Simulation summary

According to r²SCAN, Al3CoRh [#156] has a DOS within ~0.2 eV of EF of 0.664 states/eV per atom, a VRH shear modulus G of 75.58 GPa, an isotropic Young's modulus in the Voigt–Reuss–Hill (VRH) scheme of 195.0 GPa, a c11 of 249.1 GPa, a c12 of 109.2 GPa and a c13 of 91.99 GPa.
At the revTPSS level, BrNa [#225] (lattice parameters set to NaCl values) shows a hole conductivity effective mass (directional harmonic mean) of 0.858 m₀.
At the GGA-PBEsol level, BiMg3Sb [#12] shows a cell volume per atom of 26.7 Å³ per atom.
According to GGA-PBE, AsGa (+1.5% shear deformation between [110] and [001]) has an E_strained − E_unstrained of 0.854 meV/atom and a shearing stress (τ) of 0.778 GPa.
At the GGA-PBEsol level, AlCu [#194] (lattice parameters set to SnCu values) shows a DOS within ~0.2 eV of EF of 0.503 states/eV per atom and a ⟨vF⟩ of 9.149 10⁵ m/s.
According to GGA-PBE, C2Ca [#139] has a cell volume per atom of 16.1 Å³ per atom. When C2Ca (P-1) is measured, the volume is 16.32 Å³/atom (diffraction).
According to EAM (force field), Al3Co [#123] has a VRH shear modulus G of 37.81 GPa, an isotropic Young's modulus in the Voigt–Reuss–Hill (VRH) scheme of 99.07 GPa, a c11 of 152.0 GPa, a c12 of 53.92 GPa, a c13 of 69.53 GPa and a c33 of 101.8 GPa.
According to MACE-MPA-0 (machine-learned potential), Au [Fm-3m] has a VRH shear modulus G of 19.48 GPa, an isotropic Young's modulus in the Voigt–Reuss–Hill (VRH) scheme of 55.76 GPa, a c11 of 151.0 GPa, a c12 of 127.3 GPa, a c44 of 27.17 GPa and a VRH Poisson's ratio of 0.431. Experimentally, it has a shear modulus of 28 GPa (fcc, 293 K), a Young's modulus of 79 GPa (fcc), a C11 of 186 GPa (fcc, single crystal, 298 K), a C12 of 163.1 GPa (fcc, 300 K), a C44 of 42 GPa (fcc, 298 K) and a Poisson's ratio of 0.42 (fcc).
At the GGA-PBEsol level, Ba2ClN [#166] (remark: without LO-TO splitting) shows a maximum zone-center phonon frequency (no LO-TO splitting) of 360 cm-1.
At the r²SCAN level, rock-salt ScAs [Fm-3m] (+2.4% biaxial strain in the (001) plane, other dimensions held) shows a (ρλ)_c of 57.30 10⁻¹⁶ Ω m², an E_strained − E_unstrained of 16.29 meV/atom and an average in-plane stress (tensile positive) of 4.945 GPa.
At the PBE+D3(BJ) level, ILi [#225] shows a cell volume per atom of 25.5 Å³ per atom. Experiment gives it a volume of 27.00 Å³/atom (diffraction).
According to GGA-PBEsol, cubic AsB (-1.2% isotropic strain within the (111) plane) has a cell volume per atom of 13.3 Å³ per atom. Measurements on unstrained AsB (F-43m) find a volume of 13.63 Å³/atom (diffraction).
According to GGA-PBEsol, AgAlCuTi [#99] has a bulk modulus of 130 GPa.
According to LDA, In2AlSb3 [P3m1] has a cell volume per atom of 31.7 Å³ per atom.
According to GGA-PBEsol, Ga3P2Sb [#119] has a density ρ of 4.793 g/cc, an average nearest-neighbor distance of 2.423 angstrom, an a-axis lattice constant of 4.005 angstrom, a cell length c of 16.97 angstrom and a mean bond length between the P site and its 4 nearest neighbours of 2.392 angstrom.
According to GGA-PBEsol, rock-salt ClRb [#225] has an a-axis lattice constant of 6.544 angstrom, a density ρ of 2.866 g/cc, an average nearest-neighbor distance of 3.272 angstrom and a mean Cl–neighbor distance (6 nearest neighbors) of 3.272 angstrom. Experiment gives ClRb (Fm-3m) a = 6.56 Å (NaCl type (B1)) and a density of 2.76 g/cm³ (NaCl type).